First-principles data

Compound, Space group, Case, measured, Method, Result
ZrAl3-type Pd3In, I4/mmm, -, -, r2SCAN meta-GGA, crystal density 11.26 g/cm^3; decomposition energy (negative if stable) -23 meV per atom; cohesive energy per atom 4.17 eV atom⁻¹; Fermi-level density of states 0.19 per eV per atom
Bi₂Ge₃O₉, P6₃/m, -, -, HSEsol, net magnetic moment μ 0.0 μB/atom
FeGa₁₁Se₃₀, P1, (010) facet, -, r²SCAN+rVV10, surface energy per unit area 0.2 J m-2
Y₃InO, Pm3̄m, -, -, r²SCAN+rVV10, volume 21 Å3/atom
W₇Mo, R3̄m, isolated Sn impurity, -, r2SCAN meta-GGA, enthalpy of solution of Sn 1.63 eV; enthalpy of dissolution per Sn atom at saturation 1.63 eV; volume change per Sn solute atom 3.7 Å^3
CaTl₂P₂, P6₃/mmc, -, -, HSE06 hybrid DFT, volume 26 Å3/atom
Zr2BN, I41/amd, -, -, r2SCAN meta-GGA, formation enthalpy -1.3 eV atom⁻¹
FeAl₁₅Sn₈O₃₂, P1, -, -, HSE06 hybrid DFT, calculated band gap 3.5 eV
Ru₁₆SnSi₁₅, Fm3̄m, -, -, r2SCAN meta-GGA, calculated band gap 0.0 eV
Zr₁₅TiO₃₂, P1, -, -, r2SCAN meta-GGA, net magnetic moment μ 0.0 μB/atom
AgIn2AsTe2, I-4m2, -, -, HSE06 hybrid DFT, HSE06 hole complexity factor 0.6; smallest principal hole effective mass (HSE06) 0.31 m0; largest principal hole effective mass (HSE06) 0.54 m0; HSE06 minimum direct VB1–VB2 splitting near the VBM 0.12 eV; assured p-type complexity factor at the HSE06 level 0.6; assured DOS mass md* for holes from HSE06 0.27 m0
strontium metaplumbate, P1̄, (012) facet, -, r2SCAN meta-GGA, valence band maximum below the vacuum level 4.5 eV
K₂AgVS₄, Fddd, -, -, DD-r²SCANH with spin-orbit coupling, calculated band gap 3.1 eV
Ni₃Si₄, Pnma, -, -, r2SCAN meta-GGA, crystal density 5.52 g/cm^3; decomposition energy (negative if stable) 110 meV per atom; cohesive energy per atom 4.97 eV atom⁻¹; Fermi-level density of states 0.30 per eV per atom
Hf₂Ir₆H, Fm3̄m, -, -, r2SCAN meta-GGA, crystal density 20.13 g/cm^3; decomposition energy (negative if stable) 9 meV per atom; cohesive energy per atom 7.17 eV atom⁻¹; Fermi-level density of states 0.39 per eV per atom
BWO, Aea2, -, Bi2WO6 (Pca21): density = 9.5 g/cm³, r2SCAN meta-GGA, crystal density 9.23 g/cm^3; decomposition energy (negative if stable) -44 meV per atom; cohesive energy per atom 5.13 eV atom⁻¹
La₅GaSn₂, I4/mcm, -, -, r²SCAN+rVV10, crystal density 6.50 g/cm^3; decomposition energy (negative if stable) 0 meV per atom; cohesive energy per atom 4.62 eV atom⁻¹; Fermi-level density of states 0.83 per eV per atom
Bi7GaTi16O44, P1, -, -, r²SCANh, volume 12 Å3/atom
Ni2In-type calcium difluoride, -, -, CaF2 (Fm-3m): smallest direct gap = 12.1 eV (far-UV reflectance), HSE06 hybrid DFT, "calculated smallest direct band-gap energy Eg,dir 8.32 eV"
iron sulfarsenide, P2₁/c, "(010) facet, nonmagnetic calculation", -, r2SCAN meta-GGA, surface energy per unit area 1.3 J m-2
ZnHfO₃, R3c, -, -, r2SCAN meta-GGA, crystal density 8.40 g/cm^3; cohesive energy per atom 6.15 eV atom⁻¹
Ca₃SnSi₂O₉, P2₁/c, -, -, HSE06 hybrid DFT, formation enthalpy -2.9 eV atom⁻¹
Li₄Sc₂O₅, R3m, -, -, r2SCAN meta-GGA, formation enthalpy -2.8 eV atom⁻¹
V₂₀PdSi₄C₇, Cmm2, (201) facet, -, r2SCAN meta-GGA, surface energy per unit area 2.7 J m-2
CuAu-type copper indium ditelluride, -, -, -, r²SCAN+rVV10, net magnetic moment μ 0.0 μB/atom
Y₄Se₃S₂, C2/m, -, -, DFT (PBEsol), bulk elastic modulus 60 GPa
NbTe₅, Cmcm, (010) facet, -, r²SCAN+rVV10, E_vac − EF 4.2 eV
ThGe₃, Pm3̄m, -, -, r2SCAN meta-GGA, shear modulus of elasticity 47 GPa; modulus of elasticity in tension 120 GPa
Nb2B, P-3m1, -, -, r2SCAN meta-GGA, volume 15 Å3/atom
Ba₂La₄CuPtO₁₀, Cmmm, -, -, r2SCAN meta-GGA, crystal density 7.43 g/cm^3; decomposition energy (negative if stable) 1 meV per atom; cohesive energy per atom 6.10 eV atom⁻¹
Ag₂SnTeS₂, Imm2, -, -, HSE06 hybrid DFT, calculated band gap 0.9 eV
YRh3In2, P-3m1, -, -, r2SCAN meta-GGA, shear modulus of elasticity 61 GPa; modulus of elasticity in tension 161 GPa